[HSE06 hybrid DFT] CaPtP (P6̄m2), (112̄0) facet, 16.1 Å thick film: density of states N(E) averaged over approximately EF ± 0.2 eV = 0.357 states/eV per atom
[r2SCAN meta-GGA] Co₃Si (Cmcm), (001) facet, 5.5 Å thick film: density of states N(E) averaged over approximately EF ± 0.2 eV = 0.645 states/eV per atom, spin polarisation of the electronic states near the Fermi level = -45.19 %, maximum spin magnetic moment on a single atom = 1.964 Bohr magnetons
[optB88-vdW] PdSn (P6₃/mmc), (101̄0) facet, 7.1 Å thick film: density of states N(E) averaged over approximately EF ± 0.2 eV = 0.466 states/eV per atom
[HISS+SOC] Sr₆RhSb₂, film, in (101̄0) orientation,, ca. 8 Å thick, in the ordered crystal's own setting, outermost Sr sites occupied by Ba: density of states N(E) averaged over approximately EF ± 0.2 eV = 0.501 states/eV per atom
[DFT-LDA] MgScZn3 (Cmcm), (001) surface, 8.7 Å film: density of states N(E) averaged over approximately EF ± 0.2 eV = 0.804 states/eV per atom
[DFT (PBEsol)] Sc₃Ru₂Ir, film, in (101̄0) orientation,, roughly 8 Å in thickness, corresponding to a {211} face of the cubic parent: density of states N(E) averaged over approximately EF ± 0.2 eV = 0.709 states/eV per atom
[optPBE-vdW] Ni7GaP2 (I4/mmm), (100) surface, 3.6 Å film: density of states N(E) averaged over approximately EF ± 0.2 eV = 0.925 states/eV per atom
[DFT (PBEsol)] Sc3Te2Se2 (C2/m): density of states N(E) averaged over approximately EF ± 0.2 eV = 0.322 states/eV per atom
[r2SCAN meta-GGA] Ba₂Au₂Sn (Immm), (010) facet, 9.6 Å thick film (remark: doubtful): density of states N(E) averaged over approximately EF ± 0.2 eV = 0.312 states/eV per atom
[HSE06 hybrid DFT] NbIr5Ga4 (P4/mmm): density of states N(E) averaged over approximately EF ± 0.2 eV = 0.210 states/eV per atom
[r2SCAN+rVV10] Pt4Ag (C2/m), (001) surface, 6.0 Å film: density of states N(E) averaged over approximately EF ± 0.2 eV = 1.407 states/eV per atom
[DFT-LDA] NbPd (C2/m), (100) surface, 4.5 Å film (remark: doubtful): density of states N(E) averaged over approximately EF ± 0.2 eV = 0.820 states/eV per atom
[r2SCAN meta-GGA] BaMgAu (P4/nmm), (101) facet, 4.0 Å thick film (remark: doubtful): density of states N(E) averaged over approximately EF ± 0.2 eV = 0.547 states/eV per atom
[HSE06 hybrid DFT] LaPdGaAl (R3m): density of states N(E) averaged over approximately EF ± 0.2 eV = 0.466 states/eV per atom, average Fermi velocity = 5.223 10⁵ m/s
[DFT (PBEsol)] LaRhSn₃ (I4mm): density of states N(E) averaged over approximately EF ± 0.2 eV = 0.373 states/eV per atom, GH = 28.79 GPa, isotropic Young's modulus in the Voigt–Reuss–Hill (VRH) scheme = 77.65 GPa, c11 = 137.8 GPa, c12 = 53.59 GPa, c13 = 63.45 GPa
[N12] L12 Fe₃Pt: density of states N(E) averaged over approximately EF ± 0.2 eV = 1.155 states/eV per atom, average Fermi velocity = 2.790 10⁵ m/s, spin polarisation of the electronic states near the Fermi level = -64.72 %, maximum spin magnetic moment on a single atom = 2.641 Bohr magnetons; vs observed: ordered moment 2.7 μB (for Fe)
[HSE06 hybrid DFT] V₃Cu₂ (I4/mmm): density of states N(E) averaged over approximately EF ± 0.2 eV = 0.510 states/eV per atom
[DFT-LDA] Pb2CdSnTe4 (P4mm): density of states N(E) averaged over approximately EF ± 0.2 eV = 0.124 states/eV per atom
[DFT (PBEsol)] MnFeSn4 (I422), (100) surface, 6.5 Å film: density of states N(E) averaged over approximately EF ± 0.2 eV = 0.666 states/eV per atom, spin polarisation of the electronic states near the Fermi level = -44.65 %, maximum spin magnetic moment on a single atom = 3.218 Bohr magnetons
[HSE12s] Ti2AgAl3 (P3m1), (11-20) surface, 8.7 Å film: density of states N(E) averaged over approximately EF ± 0.2 eV = 0.460 states/eV per atom
[DFT (PBEsol)] BaPd₂Ga (Pmmn): density of states N(E) averaged over approximately EF ± 0.2 eV = 0.381 states/eV per atom, GH = 20.61 GPa, isotropic Young's modulus in the Voigt–Reuss–Hill (VRH) scheme = 55.16 GPa, Poisson's ratio from the Hill-averaged bulk and shear moduli = 0.338, polycrystalline P-wave velocity = 3.321 km/s, isotropic aggregate VS = 1.644 km/s
[BEEF-vdW] AuSn₅P₄ (I4/mmm), (110) facet, 11.1 Å thick film: density of states N(E) averaged over approximately EF ± 0.2 eV = 0.405 states/eV per atom
[vdW-DF3-opt2] Rb₂NaHgF₆ (I4/m), (100) facet, 12.3 Å thick film: density of states N(E) averaged over approximately EF ± 0.2 eV = 0.872 states/eV per atom
[DFT-LDA] Se (Pm3̄m), (111) facet, 12.9 Å thick film (remark: doubtful): density of states N(E) averaged over approximately EF ± 0.2 eV = 0.439 states/eV per atom
[HSE06 hybrid DFT] Mg2FeGa3 (Cmcm), (010) surface, 8.5 Å film: density of states N(E) averaged over approximately EF ± 0.2 eV = 0.375 states/eV per atom
[rVV10] TiTaSn (I4/mmm): density of states N(E) averaged over approximately EF ± 0.2 eV = 0.702 states/eV per atom, c11 = 137.2 GPa, c12 = 137.9 GPa, c13 = 75.56 GPa, c33 = 240.2 GPa, c44 = 14.66 GPa
[DFT (PBEsol)] CrP₂ (C2/m): density of states N(E) averaged over approximately EF ± 0.2 eV = 0.226 states/eV per atom
[DFT (PBEsol)] Zr₂MoN₃ (C2/m), (100) facet, 11.4 Å thick film: density of states N(E) averaged over approximately EF ± 0.2 eV = 0.364 states/eV per atom
[DFT-LDA] NiAl₆ (R3̄), (101̄1) facet, 13.8 Å thick film: density of states N(E) averaged over approximately EF ± 0.2 eV = 0.385 states/eV per atom
[r2SCAN meta-GGA] SrPt2Zn4 (P42/mnm), (001) surface, 10.3 Å film: density of states N(E) averaged over approximately EF ± 0.2 eV = 0.299 states/eV per atom
[DFT (PBEsol)] Hf₃P (Cmcm), (010) facet, 15.4 Å thick film: density of states N(E) averaged over approximately EF ± 0.2 eV = 0.915 states/eV per atom
[v2-sregTM] PtIn₄ (P4/nbm), (101) facet, 8.5 Å thick film: density of states N(E) averaged over approximately EF ± 0.2 eV = 0.502 states/eV per atom